Task: estimate the OFR2 result for AgPtPd2O6 (space group Cmmm) (remark: doubtful: it includes the strain energy of another functional's geometry).
Answer: formation energy referenced to the Cmmm phases of Pt3AgO6 and Pd3AgO6 4.351 meV atom⁻¹

Q: What does DFT (PBEsol) give for the PtPu(001) surface (space group Cmcm) (thickness t = 8.5 Å)?
A: The work function φ is 3.42 eV.

Q: What does hybrid DFT (HSE06) give for Pt5PdW2 (space group C222) (remark: doubtful: it includes the strain energy of another functional's geometry)?
A: The formation energy referenced to the I4/mmm phases of WPd3 and WPt3 is -13.42 meV atom⁻¹.

Task: estimate the DFT (r2SCAN) result for a nanosheet of MoSnPtS6 (space group P312) (1-layer slab).
Answer: EA 5.52 eV

Q: What does PBEsol+D3 give for Bi substituting for Se (site 2 of 2) in SeO2 (space group Pmc21) (1 in 8)?
A: The net spin magnetisation per cell is 1 μB and the maximum local spin moment is 0.611 μB.

Task: estimate the DFT (PBEsol) result for neutral cobalt on the niobium site (Co_Nb) in CoNbAs (space group Pnma) (24-site supercell, all Δμ = 0 relative to the elemental phases).
Answer: defect formation energy 1.69 eV

Q: What does GW (G0W0@r2SCAN) give for a nitrogen dopant on an oxygen site (N_O) (site 4 of 5) in ordered Mg0.2Zn0.8O (space group R3m) (with 6.67% nitrogen)?
A: The theoretical HOMO-LUMO gap is 1.185 eV.

Q: What does r2SCAN+SOC give for a lead dopant on an arsenic site (Pb_As) (site 3 of 3) in Ni3NbCa2As4 (space group C222) (1/12 substitution)?
A: The near-Fermi-level density of states (DOS, window half-width ≈ 0.4 eV) is 0.464 states/eV per atom.

Q: What does r2SCAN+SOC give for AlTa8 (space group I4/mmm)?
A: The near-Fermi-level density of states (DOS, window half-width ≈ 0.4 eV) is 0.978 states/eV per atom.

Task: estimate the DFT (PBEsol) result for a tin dopant on a silicon site (Sn_Si) in CoRhSrSi2 (space group I-4m2) (1/10 substitution).
Answer: substitutional energy 1.06 eV

Q: What does DFT-LDA give for the Ba2SiO2S2(010) surface (space group P2_1/m) (thickness t = 15.1 Å)?
A: The theoretical energy band gap is 3.17 eV.

Task: estimate the DFT (r2SCAN) result for Pt3PdSi4 (space group Pm).
Answer: V/N 15.0 Å^3/atom

Q: What does MACE-MPA-0 (machine-learned potential) give for PdRh2Ru (space group P4/mmm) (remark: without LO-TO splitting)?
A: The highest optical phonon frequency at Γ is 195 cm⁻¹.

Q: What does BEEF-vdW give for a gold dopant on a copper site (Au_Cu) in ZnCu3 (space group Pm-3m) (1/24 substitution) (remark: doubtful: it includes the strain energy of another functional's geometry)?
A: The substitutional energy is -0.05 eV.

Task: estimate the hybrid DFT (HSE06) result for the CdAs2(001) surface (space group P4_12_12) (thickness t = 15.4 Å).
Answer: average nearest-neighbor distance 2.483 Å, slab thickness between the outermost nuclei 13.43 Å and shortest interatomic distance 2.400 Å

Task: estimate the hybrid DFT (HSE06) result for the Ni2Ta2GeSi(010) surface (space group Pmc2_1) (thickness t = 7.1 Å) (remark: doubtful: it includes the strain energy of another functional's geometry).
Answer: surface energy σ 2.67 J/m2

Task: estimate the HSEsol result for a gold dopant on a tantalum site (Au_Ta) (site 1 of 3) in Ta5Si3 (space group Fmmm) (1/20 substitution).
Answer: near-Fermi-level density of states (DOS, window half-width ≈ 0.4 eV) 0.314 states/eV per atom

Q: What does rev-vdW-DF2 give for CuAgBiF8 (space group Cm) (remark: doubtful: the average over energy may be far from the value at the Fermi level itself, and can even change the other way)?
A: The near-Fermi-level density of states (DOS, window half-width ≈ 0.4 eV) is 0.427 states/eV per atom.

Task: estimate the hybrid DFT (HSE06) result for an aluminum dopant on a boron site (Al_B) in BaB2GeO6 (space group R-3) (with 25% aluminum).
Answer: theoretical largest spacing between adjacent energy levels near the Fermi level 5.145 eV and theoretical HOMO-LUMO gap 5.145 eV

Q: What does DFT (PBEsol) give for an iron dopant on a calcium site (Fe_Ca) in cubic pyrochlore Ta2Ca2O7 (1/8 substitution)?
A: The net spin magnetisation per cell is 4.001 μB and the maximum local spin moment is 3.452 μB.

Q: What does DFT (PBEsol) give for the Ga2In3P4Sb(010) surface (space group Cm) (thickness t = 6.2 Å)?
A: The theoretical direct band gap is 0.618 eV.

Task: estimate the hybrid DFT (HSE06) result for NiZnYGe2 (space group I-4m2).
Answer: near-Fermi-level density of states (DOS, window half-width ≈ 0.2 eV) 0.180 states/eV per atom

Task: estimate the DFT (r2SCAN) result for the Cu3Au-type Pt3Mg(111) surface (thickness t = 9.0 Å).
Answer: average nearest-neighbor distance 2.741 Å, slab thickness between the outermost nuclei 7.066 Å and shortest interatomic distance 2.727 Å

Q: What does r2SCAN+rVV10 give for a neutral missing selenium atom (v_Se) (site 1 of 5) in Mo2Ta2S3Se5 (space group P3m1) (48-site supercell, all Δμ = 0 relative to the elemental phases)?
A: The defect formation energy is 3.34 eV.

Task: estimate the r2SCAN+SOC result for the Al3In2RhY3(10-10) surface (space group P-62m) (thickness t = 18.5 Å).
Answer: surface energy σ 1.24 J/m2

Task: estimate the hybrid DFT (HSE06) result for a platinum dopant on a palladium site (Pt_Pd) (site 3 of 3) in InPd4La2Si3 (space group P-4m2) (1/16 substitution).
Answer: substitutional energy -0.53 eV

Q: What does DFT (PBEsol) give for a neutral Hg vacancy in SrHgO2 (space group R-3m) (28-atom cell)?
A: The average outward relaxation of the first-neighbor shell around the defect is 0.150 Å and the maximum host-atom displacement Δr_max is 0.150 Å.

As measured, NiB (Cmcm) has a formation enthalpy of -46 kJ/mol (quoted from thermochemical reference data).
Task: estimate the PET-OMat-S (machine-learned potential) result for NiB (space group Pnma).
Answer: enthalpy of formation -0.22 eV per atom

Q: What does PET-OMat-S (machine-learned potential) give for the NiCo5Rh(11-20) surface (space group R3m) (thickness t = 5.0 Å)?
A: The surface energy σ is 2.35 J/m2.

Q: What does DFT (PBEsol) give for a tin dopant on an antimony site (Sn_Sb) (site 2 of 2) in AgBaSb (space group P-6m2) (1/12 substitution)?
A: The substitutional energy is 0.83 eV.

Q: What does DFT (r2SCAN) give for Co3Rh3WTi (space group P-4m2)?
A: The unit cell dimension a is 3.681 Å and the c-axis lattice parameter is 7.477 Å.

Task: estimate the vdW-DF-cx result for ReSc6O12 (space group R-3).
Answer: maximum local spin moment 0.657 μB